Simulation summary

Ag5Tl3 (space group C2/m)
functional: HSE
remark: doubtful: the cells may differ in a second way, such as a distortion that only some of them made, so their differences needn't come from the stated change
D(E) averaged from about 0.2 eV below to about 0.2 eV above EF: 0.235 states/eV per atom

LaPt2Zn2 (space group P4/mmm)
functional: r²SCAN
volume: 20 Å³/atom

CsCaSbCl6 (space group P312)
functional: optB88-vdW
calculated Eg: 3.4 eV

ZrRuOsAl (space group F-43m)
functional: MACE-MPA-0 (machine-learned potential)
minimum optical phonon frequency ω_min at the Γ point (imaginary modes negative): 156.2 cm-1

NbCu3 (space group I4/mmm)
functional: GGA-PBEsol
volume: 13 Å³/atom

SnGeCSi5 (space group P222), [001] axis strained uniaxially by -3%
functional: PET-MAD-S 1.6 (machine-learned potential)
elastic strain energy: 5.386 meV/atom
axial stress under uniaxial loading (tensile positive): -2.944 GPa

C4H2N4S4 (space group C2/c), under 4.5 GPa
functional: r2SCAN+D3(BJ)
volume: 12 Å³/atom
lab value: C4H2N4S4 (C2/c) at ambient pressure: volume = 15.05 Å³/atom (291 K, diffraction)

cubic perovskite LaInO3
functional: r²SCAN
calculated smallest direct gap: 2.666 eV

Mg4Rh2PtAu (space group R-3m), -0.5% biaxial strain in the (0001) plane
functional: PET-OMAD-S (machine-learned potential)
elastic strain energy: 0.611 meV/atom
half-trace of the in-plane stress tensor (compression negative): -1.300 GPa

Lu4AuCu2Ga (space group R-3m)
functional: GGA-PBEsol
volume: 20 Å³/atom

TiWMn (space group I4mm), biaxially strained by -1% in the (110) plane
functional: r²SCAN
D(E) averaged from about 0.2 eV below to about 0.2 eV above EF: 0.401 states/eV per atom
⟨vF⟩: 5.600 10⁵ m/s
elastic strain energy: 3.523 meV/atom
half-trace of the in-plane stress tensor (compression negative): -3.900 GPa

NaCu2AsSe4 (space group P-42m), on the lattice of AgCu2AsSe4
functional: AM05
D(E) averaged from about 0.2 eV below to about 0.2 eV above EF: 0.357 states/eV per atom

CoPtCu5 (space group R3m), biaxially strained by -2.4% in the (0001) plane
functional: SevenNet-l3i5 (machine-learned potential)
volume: 12 Å³/atom

tetragonal LaVO4
functional: r²SCAN
volume: 15 Å³/atom
lab value: LaVO4 (P21/c): volume = 13.91 Å³/atom (diffraction)

BaSiS3 (space group C2/m)
functional: PET-OMat-S (machine-learned potential)
minimum optical phonon frequency ω_min at the Γ point (imaginary modes negative): 51.70 cm-1

Y3AlO6 (space group R3), under 9 GPa
functional: GGA-PBEsol
volume: 12 Å³/atom